First-principles data

| crystal | symmetry | case | method | remark | maximum zone-center phonon frequency (no LO-TO splitting) [1/cm] | measured |
|---|---|---|---|---|---|---|
| MgCd2PAs | P3m1, No. 156 | +1.2% uniaxial strain along [11-20] | MACE-MPA-0 (machine-learned potential) | without LO-TO splitting | 202 | - |
| HgCd3S3Se | P3m1 | - | Stillinger-Weber (force field) | without LO-TO splitting | 374 | - |
| antiperovskite Cr3GaN | - | -3.6% biaxial strain in the (001) plane, other dimensions held | DFT (PBE) | without LO-TO splitting | 796 | - |
| potassium tetrafluorogallate (KGaF4) | I-4m2, No. 119 | - | DFT-LDA | without LO-TO splitting | 624 | - |
| Cd2ZnTe3 | Imm2 | - | DFT-LDA | without LO-TO splitting | 185 | - |
| ZnO | F-43m | +1% biaxial strain in the (111) plane | Tersoff (force field) | without LO-TO splitting | 654 | ZnO (P63mc): highest zone-centre phonon 552 cm⁻¹ (the silent B1 mode, at 10 K, by inelastic neutron scattering, on a single crystal) |
| 2H-chromium diselenide | - | -1% biaxial strain in the (0001) plane | DFT-LDA | without LO-TO splitting | 417 | - |
| Ca2TiSnO6 | P4/mmm | - | DFT (PBEsol) | without LO-TO splitting | 836 | - |
| WO3 | Pm-3m | +1.6% biaxial strain in the (110) plane | r2SCAN meta-GGA | without LO-TO splitting | 592 | - |
| strontium oxide (SrO) | P4/nmm, No. 129 | - | r²SCAN+rVV10 | without LO-TO splitting | 385 | SrO (Fm-3m): highest zone-centre phonon 224 cm⁻¹ |
| HfSSe | P3m1, No. 156 | - | rev-vdW-DF2 | without LO-TO splitting | 301 | - |
| BaNb2Ta2O11 | R-3m, No. 166 | - | PET-OMat-S+D3(BJ) (machine-learned potential) | without LO-TO splitting | 973 | - |